Calculated properties

- RhPt2Te6 [C2/m]: DFT (r2SCAN) (remark: doubtful: it includes the strain energy of another functional's geometry) heat of formation -0.46 eV atom⁻¹
- GeSi5N8 [Pm], -1% uniaxial strain along [010]: DFT (r2SCAN) a-axis lattice constant 7.673 angstrom, unit cell dimension b 2.906 angstrom, lattice parameter c 7.698 angstrom, theoretical density 3.626 g cm⁻³, mean nearest-neighbour (NN) spacing 1.734 angstrom, shortest center-to-vertex distance in the N coordination polyhedron 1.711 angstrom
- CaFe2As2 [I4/mmm, No. 139], same cell size and shape as BaFe2As2: DFT (LDA) magnetization M 0.88 Bohr magnetons per atom
- Ba3ZrTi2O9 [Pmm2], at 10 GPa: DFT (PBEsol) longest center-to-vertex distance in the O coordination polyhedron 2.092 angstrom, volumetric change -5.755 %
- Ni2SO [P4/mmm, No. 123]: DFT (PBE) (remark: doubtful) D(E) averaged from about 0.2 eV below to about 0.2 eV above EF 0.801 states/eV per atom, average band velocity magnitude at EF 4.750 10⁵ m/s
- khatyrkite (Al2Cu): EAM (force field) V/N 14.7 Å^3/atom [measured: volume 14.96 Å³/atom (diffraction)]
- NaOH [Pbcm, No. 57]: PBEsol+D3 heat of formation -1.55 eV atom⁻¹ [measured: NaOH (crystalline II): formation enthalpy -101.99 kcal/mol (298 K)]
- ordered W0.5Mo0.5S1.25Se0.75 [P3m1, No. 156]: PBE+D3(BJ) a-axis lattice constant 3.197 angstrom, lattice parameter c 24.67 angstrom, theoretical density 7.275 g cm⁻³, mean nearest-neighbour (NN) spacing 2.447 angstrom
- Mo6TlTe8 [R-3, No. 148]: PET-OMat-S (machine-learned potential) V/N 26.2 Å^3/atom
- RuPdPt2Ge4 [Pm]: SevenNet-0 (machine-learned potential) B0 124 GPa
- 1T-TiSe2, at a pressure of 3 GPa: optB88-vdW V/N 21.0 Å^3/atom [measured: TiSe2 (P-3m1) at ambient pressure: volume 21.80 Å³/atom (diffraction)]
- SiC [P6_3mc, No. 186], (0001) in-plane biaxial strain of -0.5%: HSE06@PBE calculated direct band gap 4.134 eV [measured: unstrained SiC (cubic, F-43m): smallest direct gap 6.0 eV (300 K)]
- WNbS4 [P-6m2, No. 187]: DFT (PBEsol) (remark: doubtful: it includes the strain energy of another functional's geometry) heat of formation -1.02 eV atom⁻¹
- ordered CsHf0.5Ti0.5Br3 [P-3m1, No. 164]: DFT (r2SCAN) magnetization M 0.21 Bohr magnetons per atom
- InGa2N2Sb [Imm2], +2% biaxial strain in the (001) plane: DFT (PBEsol) longest center-to-vertex distance in the Ga coordination polyhedron 1.936 angstrom, ε⊥ (normal to the (001) plane) -1.603 %
- Sc3GaN4 [C2/m]: DFT (PBEsol) V/N 10.8 Å^3/atom
- BiMn2SbO6 [R3], spins alternating (0001) planes: SCAN calculated bandgap energy 0.77 eV
- CsAuAgCl3 [Ama2, No. 40], (001) in-plane biaxial strain of +3.6%: MACE-MPA-0 (machine-learned potential) V/N 37.6 Å^3/atom
- ordered Sn0.5Ge0.5O2 [Pnc2, No. 30]: DFT (LDA) V/N 10.3 Å^3/atom
- TaWN2 [Pmm2], +1.5% biaxial strain in the (001) plane, other dimensions held: MACE-MPA-0 (machine-learned potential) strain energy 13.45 meV atom⁻¹, average of the two in-plane principal stresses (tension taken as positive) 13.03 GPa
- Zn3S2Se [P3m1], +2.4% biaxial strain in the (0001) plane: DFT (PBEsol) ε⊥ (normal to the (0001) plane) -1.511 %
- TmNi2Si2 [I4/mmm, No. 139]: SCAN maximum local spin moment 1.769 μ_B
- CsCl-type IrAl, at a pressure of 2 GPa: DFT (r2SCAN) a-axis lattice constant 2.986 angstrom, theoretical density 13.67 g cm⁻³, mean nearest-neighbour (NN) spacing 2.586 angstrom, shortest center-to-vertex distance in the Ir coordination polyhedron 2.586 angstrom, longest center-to-vertex distance in the Ir coordination polyhedron 2.586 angstrom, volumetric change -0.771 % [measured: IrAl (CsCl type, Pm-3m) at ambient pressure: a = 2.983 Å; IrAl (Pm-3m) at ambient pressure: density 13.709 g/cm³ (X-ray)]
- ScFe4Si2 [P42/mnm]: DFT (PBE) maximum local spin moment 1.100 μ_B